Simulation summary

PBE0 predicts that spinel Er₂CdS₄ (based on the r2SCAN crystal structure) (remark: 4f levels left out) has a calculated least direct gap of 2.78 eV. Experiment gives it an optical gap of 1.8 eV (spinel, approximate, optical absorption).
QSGW predicts that gallium(III) antimonide (GaSb) (based on the r²SCAN-rVV10 crystal structure) has a calculated least direct gap of 1.17 eV. Measurements on it find a band gap of 0.68 eV (300 K).
PBE0 predicts that Bi1 Cl1 O2 Pb1 [Cmcm] has a calculated least direct gap of 3.84 eV. Experiment gives it an optical gap of 2.45 eV (at an unstated temperature, by diffuse reflectance, on a powder).
HSE06 gives barium chromate(V) (Ba₃Cr₂O₈) [R3̄m] a calculated least direct gap of 2.19 eV.
B3LYP gives rhombohedral silver tantalate [R3c] a calculated least direct gap of 4.12 eV.
B3LYP gives CdCl2-type NiI2 [R-3m] (remark: it relaxed far from the starting structure) a calculated least direct gap of 2.63 eV. As measured, NiI2 (P-3m1) has a band gap of 1.76 eV (film, 2 layers, 2 K, scanning tunnelling spectroscopy).
r2SCAN0 gives tetragonal scheelite bismuth vanadium tetraoxide a calculated least direct gap of 4.43 eV.
DD-RSH-CAM with spin-orbit coupling predicts that CdMoTeO6 [P-421m] (on the r2SCAN+rVV10 structure) has a calculated least direct gap of 5.32 eV. In the lab, it shows a band gap of 3.59 eV (tetragonal).